First-principles data

Within SevenNet-0 (machine-learned potential), tetragonal Cu₂Sc₂Ba₃O₅Te₂ in I4/mmm is found to have an atomic volume of 19 Å3/atom.
tetragonal ZnPd₂Ti in P4/mmm was studied in HSE06 (remark: doubtful: it includes the strain energy of another functional's geometry), where its E_f equals -0.7 eV/atom.
Within PBEsol, Zr3TiN2 in Amm2 is found to have an E_f of -1.4 eV/atom.
trigonal SiGe₄C in P3m1 was studied in HSE06, where its N(E) within ~0.2 eV of EF equals 0.059 states/eV per atom.
Within r2SCAN, monoclinic In₂C₃N₆ in C2/m (+3% strain applied along the [100] axis) is found to have an atomic volume of 12 Å3/atom.
Within HSE06, rhombohedral CdPb₄Se₂Te₃ in R3m is found to have a calculated electronic band gap of 1.0 eV.
Within PBEsol+SOC, VCo3Al2 in P4/mmm (on the lattice of ZrCo3Al2) is found to have a N(E) within ~0.2 eV of EF of 0.892 states/eV per atom, a maximum spin magnetic moment on a single atom of 0.679 μB and a maximum magnitude of the site-projected orbital moment of 0.023 μB.
monoclinic Zn₃Mg₃S₂Te₂Se₂ in Cm was studied in HSE06, where its CBM effective mass equals 0.19 mₑ.
Within r2SCAN-L, hexagonal Mo₆Ge₂P in P-62m (remark: doubtful: it includes the strain energy of another functional's geometry) is found to have an E_f of -0.1 eV/atom.
Within SevenNet-0+D3(BJ) (machine-learned potential), monoclinic AlIn₂P₂As in Cm (at 0.5 GPa) is found to have an atomic volume of 24 Å3/atom.
Within HSE06, W2N in P63/mmc (+0.8% biaxial strain in the (0001) plane) (remark: without LO-TO splitting) is found to have a maximum zone-center phonon frequency (no LO-TO splitting) of 594 cm⁻¹.
Within PBEsol, orthorhombic La₂Br₄ICl in Amm2 (remark: without LO-TO splitting) is found to have a maximum zone-center phonon frequency (no LO-TO splitting) of 216 cm⁻¹.
trigonal Ba₃P₆N₈O₆ in P-3 was studied in SevenNet-0 (machine-learned potential), where its atomic volume equals 14 Å3/atom. When Ba3P6N8O6 (P-3) is measured, the volume is 13.03 Å³/atom (297 K, diffraction).
stannite-type SnCoCu₂S₄ was studied in PET-OMat-S (machine-learned potential) (remark: not the ground state), where its E_f equals -0.3 eV/atom.
SrPbS2O8 in P-3m1 (on the lattice of SrCaS2O8) was studied in HSE06+BSE, where its ground-state direct-exciton binding energy equals 1.151 eV, its optical gap (lowest bright exciton) equals 4.730 eV and its n at 589 nm including e–h interaction equals 1.845.
tetragonal PtMn₃C in P-4m2 (at the lattice parameters of Mn₃PtN) was studied in rev-vdW-DF2, where its net spin moment equals 0.0 μ_B/atom.
Within DD-r2SCANH, tetragonal Mg₂SiSe₄ in I-42m is found to have a calculated smallest direct gap of 4.740 eV.
Within r2SCAN, orthorhombic AlSc₂GaN₄ in Pmmm is found to have a hole effective mass (harmonic mean over directions) of 0.329 mₑ.
trigonal RuVMoC in P-3m1 was studied in optB86b-vdW, where its atomic volume equals 12 Å3/atom.
Within HSE06+D3(BJ), monoclinic As₂Se₃ in C2/m (+3% strain applied along the [100] axis) is found to have a calculated electronic band gap of 1.1 eV. In experiments on unstrained As2Se3 (phase not stated), the optical gap is 1.78 eV (single crystal, 298 K, photon energy where absorption coefficient is 100 cm-1).
Within r2SCAN+D4, tetragonal BiIn₄Sb₂Se in I-42m is found to have an atomic volume of 35 Å3/atom.
monoclinic Au₃Ag₃H₄F₂ in Cm was studied in PET-MAD-S 1.6 (machine-learned potential), where its lowest Γ-point phonon frequency excluding acoustic modes (imaginary reported as negative) equals 11.92 cm⁻¹.
orthorhombic LiNaTe in Pnma was studied in r2SCAN, where its lowest Γ-point phonon frequency excluding acoustic modes (imaginary reported as negative) equals 55.65 cm⁻¹, its one-third of the trace of the high-frequency dielectric tensor equals 4.785 and its n∞ (orientational average) equals 2.188.
Within PBEsol, FeMn4 in I4/m (at 4 GPa) is found to have a cell length a of 5.513 Å, a c-axis lattice parameter of 3.411 Å, a crystal density of 8.827 g/cm3, an average distance from each atom to its closest neighbor of 2.414 Å, a shortest Mn–neighbor distance in the first coordination shell of 2.407 Å and a largest Mn–ligand distance in the first coordination shell of 2.489 Å.